Calculated properties

compound; symmetry; system; functional; remark; result; experimental value
6R-TaS2; R3m; -1.6% uniaxial strain along [1-100]; r2SCAN+D3(BJ); -; "a 3.306 Å; c lattice constant 35.79 Å; theoretical density 7.137 g cm⁻³; ⟨dNN⟩ 2.452 Å; shortest Ta–X distance (X in the first shell) 2.450 Å; distance from Ta to its farthest first-shell neighbor 2.472 Å"; "unstrained TaS2 (6R, R3m): a = 3.335, c = 35.85 Å; unstrained TaS2 (hexagonal): density 6.86 g/cm³ (298 K)"
Zr3NbAl2C2; P3m1; -; WC; doubtful: it includes the strain energy of another functional's geometry; formation enthalpy -0.68 eV per atom; -
Pt4Cu3; R3; -1% uniaxial strain along [1-100]; PBEsol; -; "density of states within about 0.2 eV of the Fermi energy 0.806 states/eV per atom; energy relative to the unstrained structure 1.037 meV per atom; applied uniaxial stress (σ > 0 for tension) -2.050 GPa"; -
cinnabar (HgS); -; -; rev-vdW-DF2; -; direction-averaged hole mass mh (harmonic mean) 1.158 mₑ; -
sodium gold hafnium telluride (NaAu₃HfTe₄); P-43m, #215; (001)-plane biaxial strain: +2.4%; HSE06; -; "calculated lowest direct bandgap 1.592 eV; direction-averaged hole mass mh (harmonic mean) 0.360 mₑ; energy relative to the unstrained structure 5.814 meV per atom; average in-plane stress (tensile positive) 1.147 GPa"; -
BaAgPTe₄; I-4, #82; -; B3LYP; -; "calculated lowest direct bandgap 2.002 eV; optical transition energy (median) 4.799 eV"; -
copper indium selenide (CuInSe₂); C2/m, #12; -; vdW-DF-C09; -; density of states within about 0.4 eV of the Fermi energy 0.343 states/eV per atom; -
SnGeS2; P4/mmm; -; rVV10; -; "elastic stiffness constant C44 22.12 GPa; Poisson's ratio (Voigt–Reuss–Hill average) 0.260; isotropic aggregate VP 4.756 km s⁻¹; polycrystalline shear wave velocity 2.708 km s⁻¹; θD from elastic constants 313.3 K"; -
magnesium tin zinc oxide (Mg₂SnZnO₄); P2/m, #10; -; PBEsol; -; cell volume per atom 11.4 Å^3/atom; -
scandium hafnium nitride (ScHf₂N₃); P-3m1, #164; -; PET-OMAD-S (machine-learned potential); -; formation enthalpy -2.05 eV per atom; -
manganese silicide (Mn₄Si₇); P-4c2, #116; +1.6% strain along [001], no Poisson relaxation; TM; -; calculated lowest direct bandgap 0.897 eV; Mn4Si7 (P-4c2): smallest direct gap 0.9 eV (film, optical absorption)
barium gold hafnium sulfide (BaAu₂HfS₄); I222, #23; -; PBEsol; -; conduction-band effective mass 0.57 mₑ; -
FeB-type MnB; Pnma, #62; (010)-plane biaxial strain: +1.5%; LDA (VWN); -; calculated bandgap energy 0.00 eV; unstrained MnB (Pnma): band gap 0 eV (a metal, no gap)
calcium gallium oxide (Ca₃Ga₂O₆); I4/mmm, #139; -2% strain applied along the [100] axis; GW (G0W0@PBE); -; "reflectivity at 589 nm 9.411 %; n(589 nm) 1.885; Im(ñ) at 589 nm 0.000; n(193 nm) 2.190; Im(ñ) at 193 nm 0.237"; -
RbLi2YCl6; R-3; -; r2SCAN; -; formation enthalpy -2.35 eV per atom; -
calcium gold gallium germanide (Ca₂Au₄GaGe₃); P-4m2, #115; -; r2SCAN; -; cell volume per atom 20.4 Å^3/atom; -
cobalt platinum palladium silicide (CoPtPd₂Si₅); P3m1, #156; +3% strain applied along the [0001] axis; r2SCAN; doubtful; energy relative to the unstrained structure 4.710 meV per atom; -
Au-Cu-Ni-Bi compound Au₂Cu₃NiBi₂; Amm2, #38; -; MACE-MPA-0 (machine-learned potential); without LO-TO splitting; highest phonon wavenumber at q = 0 (without LO–TO splitting) 179 cm^-1; -
Bi₂O₂S; Pnnm, #58; -; rMGGAC; -; calculated bandgap energy 1.33 eV; -
HfSnS4; C2/m; -; r2SCAN+D3(BJ); -; cell volume per atom 23.0 Å^3/atom; -
C₁₂H₁₆ZnN₂S₈; C2/m, #12; -; r2SCAN+D3(BJ); -; formation enthalpy -0.06 eV per atom; -
LiNbRhTl; F-43m; -; BLYP; without LO-TO splitting; highest phonon wavenumber at q = 0 (without LO–TO splitting) 342 cm^-1; -
barium gadolinium selenide (BaGd₂Se₃); C2/m, #12; (100)-plane biaxial strain: +1.6%; r2SCAN; -; magnetic moment per atom 0.00 μB/atom; -
platinum copper germanide (Pt₃CuGe₆); R-3m, #166; -; PET-OMat-S (machine-learned potential); -; lowest optical phonon frequency at Γ (imaginary shown as negative) 29.86 cm^-1; -